Cu3Se2S [Cmcm] was studied in DFT (r2SCAN), where its calculated bandgap energy equals 0.00 eV.
Within HSE06 with spin-orbit coupling, AgGaTe2 [I-42d] is found to have a calculated bandgap energy of 0.95 eV. When AgGaTe2 (I-42d) is measured, the band gap is 1.32 eV (chalcopyrite, 298 K, direct).
Within hybrid DFT (HSE06), monoclinic Gd₂O₃ is found to have a calculated bandgap energy of 5.33 eV. In the lab, Gd2O3 (C2/m) shows an optical gap of 5.1 eV (roughly, at an unstated temperature, by electron energy-loss spectroscopy, on a thinned polycrystal).
Within r²SCAN+rVV10, chalcopyrite LiInTe₂ is found to have a calculated bandgap energy of 1.93 eV. Experiment gives it a band gap of 1.5 eV (tetragonal, direct).
Lu4 O12 Zr3 [P-1] was studied in r²SCAN+rVV10, where its calculated bandgap energy equals 4.57 eV.
Ag2HgGeTeS3 [Cm] was studied in hybrid DFT (HSE06), where its calculated bandgap energy equals 0.80 eV.
Li2BaGeS4 [I-42m] was studied in hybrid DFT (HSE06), where its calculated bandgap energy equals 3.25 eV. Experiment gives it a band gap of 3.66 eV (tetragonal).
La1 O3 Y1 [P3m1] was studied in hybrid DFT (HSE06), where its calculated bandgap energy equals 5.53 eV.